Simulation summary

wurtzite ZnO in P63mc (on the r2SCAN structure) was studied in an optimally tuned hybrid with spin-orbit coupling, where its computed band-gap energy equals 3.2 eV. Measurements on it find a band gap of 3.2 eV (bulk).
chalcopyrite ZnSnAs2 in No. 122 was studied in HSE06, where its unit cell dimension a equals 5.886 Å and its unit-cell parameter c equals 11.783 Å. Measurements on it find a = 5.851, c = 11.704 Å (chalcopyrite, 298 K).
KLuW2O8 in C2/c was studied in vdW-DF-cx, where its unit cell dimension a equals 10.592 Å, its lattice parameter b equals 10.246 Å, its unit-cell parameter c equals 7.457 Å and its β equals 130.64 degrees. In the lab, it shows a = 10.576, b = 10.214, c = 7.487 Å (single crystal, single-crystal X-ray diffraction, on the paper's own axes).
K2Zn(CN)4 in No. 227 was studied in SCAN, where its formation enthalpy equals -0.2 eV atom⁻¹. In experiments on it, the formation enthalpy is -100 kJ/mol (298 K).
Within PBE+U, rock salt MnO in No. 225 is found to have a unit cell dimension a of 4.510 Å. In the lab, MnO (Fm-3m) shows a = 4.435 Å (face-centred cubic).
Within revPBE, SrAl2O4 in P21 is found to have a unit cell dimension a of 5.246 Å, a lattice parameter b of 9.000 Å, a unit-cell parameter c of 8.629 Å and a β of 93.53 degrees. In experiments on SrAl2O4 (P21), a = 8.444, b = 8.822, c = 5.16 Å (298 K, powder diffraction, on the paper's own axes).
Within HSE06, hcp Ti is found to have an isotropic shear modulus of 73.3 GPa, an isotropic Young's modulus of 185 GPa, an aggregate Poisson's ratio of 0.259, an elastic stiffness constant C11 of 225 GPa, an elastic stiffness constant C12 of 83.9 GPa and an elastic stiffness constant C13 of 75.1 GPa. As measured, it has a shear modulus of 44.8 GPa (polycrystal, annealed), a Young's modulus of 110 GPa (annealed), a Poisson's ratio of 0.32 (polycrystal, 295 K), a C11 of 160 GPa (single crystal), a C12 of 92 GPa (α, hexagonal close-packed, single crystal, 298 K, adiabatic) and a C13 of 69 GPa (hcp, single crystal, 298 K).
Within PBE0, corundum-type Cr2O3 (remark: in its own antiferromagnetic order) is found to have a net magnetic moment μ of 0.0 μB per atom.
Within r2SCAN+rVV10 with independent particles and G0W0's gap, where absorption reaches 1 per μm, 2H-SnS2 (on the r2SCAN+rVV10 structure) (remark: by direct transitions alone, 0.42 eV above the indirect gap) is found to have a computed opt. band gap of 3.01 eV. Experimentally, it has a band gap of 2.3 eV (hexagonal).
Within B3LYP, red bronze KMo3O9 in No. 12 is found to have a computed smallest direct band-gap energy E_g,dir of 1.47 eV.
L21 Ni2ZrAl was studied in OFR2, where its formation enthalpy equals -0.6 eV atom⁻¹.
Within HSE06+D3, InPS4 in I-4 is found to have a formation enthalpy of -0.5 eV atom⁻¹.